First-principles data

- lanthanum yttrium lutetium oxide La$_{2}$YLuO$_{6}$ (No. 6), +1.5% uniaxial strain along [100]: PBE volume 15 Å³ per atom
- vanadium molybdenum nitride VMo$_{2}$N$_{3}$ (No. 187), +2.4% biaxial strain in the (11-20) plane: PBEsol volume 10 Å³ per atom
- intermetallic Fe$_{2}$Co$_{2}$PdNi$_{3}$ (No. 25), +3% biaxial strain in the (001) plane: PBEsol volume 11 Å³ per atom
- RuNi2Al6 (P-3m1): PET-OMat-S (machine-learned potential) volume 16 Å³ per atom
- Ir2CoAl3 (C2/m), +1.2% uniaxial strain along [010]: SevenNet-0 (machine-learned potential) volume 13 Å³ per atom
- palladium nickel silicide PdNi$_{3}$Si$_{4}$ (No. 6): revPBE volume 13 Å³ per atom
- intermetallic PdZnAl (No. 216): PBEsol volume 17 Å³ per atom
- ordered Ta$_{0.25}$Nb$_{0.75}$Se$_{2}$ (No. 10), +0.5% biaxial strain in the (100) plane: PBEsol volume 21 Å³ per atom
- cadmium sulfide CdS (No. 186), at 12 GPa: Stillinger-Weber (force field) volume 21 Å³ per atom; vs experiment: CdS (F-43m) at ambient pressure: volume = 24.81 Å³/atom (diffraction)
- SiO$_{2}$ (No. 198), +1.2% uniaxial strain along [110]: BKS (force field) volume 14 Å³ per atom; vs experiment: unstrained SiO2 (P213): volume = 15.29 Å³/atom (diffraction)
- indium aluminum antimonide In$_{2}$AlSb$_{3}$ (No. 156): PET-MAD-S 1.6 (machine-learned potential) volume 33 Å³ per atom
- delta-MoN (P63mc), -0.5% uniaxial strain along [0001]: PBE volume 10 Å³ per atom; vs experiment: unstrained MoN (P63mc): volume = 10.01 Å³/atom (diffraction)
- GeNiSi (No. 216): PBE volume 15 Å³ per atom
- HfZr3O8 (P-4m2), -2.4% uniaxial strain along [001]: MACE-MPA-0 (machine-learned potential) volume 11 Å³ per atom
- NaHgHBr$_{2}$ (No. 47), at 5 GPa: LDA volume 19 Å³ per atom
- intermetallic IrRh$_{2}$ (No. 164), -0.8% biaxial strain in the (0001) plane: PBE volume 14 Å³ per atom
- fcc Mo: AM05 volume 15 Å³ per atom; vs experiment: Mo (Im-3m): volume = 15.57 Å³/atom (diffraction)
- vanadium platinum sulfide VPtS$_{4}$ (No. 10), at 2 GPa: PBE+D3(BJ) volume 17 Å³ per atom
- molybdenum niobium nitride MoNbN$_{2}$ (No. 187): SevenNet-l3i5 (machine-learned potential) volume 11 Å³ per atom
- intermetallic Mg$_{2}$Pb (No. 225), at 3 GPa: PBE+SOC volume 26 Å³ per atom; vs experiment: Mg2Pb (Fm-3m) at ambient pressure: volume = 26.38 Å³/atom (293 K, diffraction)
- strontium gallium phosphide SrGa$_{2}$P$_{2}$ (No. 194): PBE volume 23 Å³ per atom
- Pt4S3Se4Te (Cm): r²SCAN+D3(BJ) volume 21 Å³ per atom
- ordered TiSi$_{0.5}$Sn$_{0.5}$ (No. 187): LDA volume 17 Å³ per atom
- Li2ClBr (P3m1): r2SCAN volume 23 Å³ per atom